{"compound": "SiGe", "space_group": "P3m1, #156", "system": "under 1 GPa", "method": "GFN1-xTB (tight binding)", "remark": "without LO-TO splitting", "highest zone-center phonon frequency [cm-1]": 448, "expt.": "Si0.5Ge0.5 (diamond-type random alloy, Fd-3m): highest zone-centre phonon = 490 cm⁻¹ (film, 300 K, Raman scattering)"}
{"compound": "ZrTiO4 (zirconium titanium oxide)", "space_group": "Cmmm, #65", "system": "under uniaxial strain of +3% in the [001] direction, other dimensions fixed", "method": "rigid-ion Morse (force field)", "energy relative to the unstrained cell [meV/atom]": 14.09, "uniaxial stress, positive in tension [GPa]": 12.60}
{"compound": "InAlAsSb", "space_group": "Pmm2, #25", "method": "PET-MAD-S 1.6 (machine-learned potential)", "remark": "without LO-TO splitting", "highest zone-center phonon frequency [cm-1]": 326}
{"compound": "Sn2Se3S", "space_group": "R-3m, #166", "method": "LAK", "theoretical smallest direct gap [eV]": 0.962}
{"compound": "delafossite CuAlO2", "space_group": "R-3m", "method": "r²SCAN", "volume [Å³/atom]": 10, "expt.": "volume = 10.04 Å³/atom (diffraction)"}
{"compound": "LiCaP (lithium calcium phosphide)", "space_group": "P-62m, #189", "system": "under biaxial strain of +2% in the (0001) plane", "method": "PBEsol", "remark": "doubtful", "mean electronic relative permittivity": 8.459, "long-wavelength refractive index (mean over directions)": 2.908}
{"compound": "Li2TaO2 (lithium tantalum oxide)", "space_group": "P-3m1, #164", "system": "shear strain of +4.5% between the [010] and [100] directions", "method": "SCAN", "remark": "doubtful", "density of states within about 0.2 eV of the Fermi level [states/eV per atom]": 0.134}
{"compound": "Fe-Co-Ni compound Fe2CoNi", "space_group": "P2/m, #10", "system": "under uniaxial strain of +2% in the [010] direction, other dimensions fixed", "method": "PBEsol", "mean distance to the nearest neighbour [Å]": 2.410, "shortest distance from Ni to its first shell of neighbours [Å]": 2.410, "longest distance from Ni to its first shell of neighbours [Å]": 2.460}